DFT results

cubic Ca$_6$RuO$_8$ in Fm-3m | DFT (r2SCAN) | net spin moment 0.00 μB per atom
CaMg3CdTe5 in P21 | hybrid DFT (HSE06) | calculated E$_g$ 3.06 eV
orthorhombic CuNiAsO$_4$ in Cmcm | r²SCAN+U | bulk modulus K 140 GPa
hexagonal triiron silicide in P6$_3$/mmc | DFT (r2SCAN) | largest atom-resolved magnetic moment 2.51 Bohr magnetons | magnetisation μ$_{0M}$ 1.82 T | unsigned degree of spin polarisation at E$_F$ 17 %; vs experimental value: Fe3Si (Fm-3m): ordered moment 1.2 μB (for Fe), saturation magnetisation 1.24 T
Ba5Sc2Nb14O23F2 in I4/mmm | DFT (PBEsol) | formation energy per atom -2.67 eV per atom
orthorhombic K$_4$Cu$_2$Te$_2$S in Pbcn | DFT (r2SCAN) | density 2.89 g cm⁻³ | decomposition energy (negative if stable) 60 meV/atom | cohesive energy 2.95 eV per atom
monoclinic LiHg$_2$AlO$_4$ in P2/c | DFT (r2SCAN) | formation energy per atom -1.60 eV per atom
trigonal Lu$_2$UO$_6$ in P-3m1 | DFT (r2SCAN) | net spin moment 0.00 μB per atom